[GAM] LaCu3Al2 in P6/mmm (remark: without LO-TO splitting): ω_max(Γ) = 331 1/cm
[HSE12] ζ′-Au5Sn: average DOS within approximately ±0.2 eV of the Fermi level = 0.202 states/eV per atom
[r²SCAN] Ti5Si in #155: E_form = -0.3 eV atom⁻¹
[HSE06+BSE] Br3F in #36, 2 GPa: binding energy Eb of the lowest-energy direct exciton = 1.218 eV, EX (lowest bright state) = 2.376 eV
[HISS] CoPd2Ni in #123 (remark: doubtful: it relaxed to a cell whose proportions differ from the given one's by over 8%): magnetization M = 0.9 Bohr magnetons per atom
[LDA] C11b molybdenum digermanide: V/N = 15 Å^3/atom; vs expt.: MoGe2 (Pnma): volume = 15.65 Å³/atom (diffraction)
[PBE0] LiCaBN2 in #119: calculated direct band gap = 4.605 eV
[HSE06] MgZn2SeTeS in Cm: K0 = 55 GPa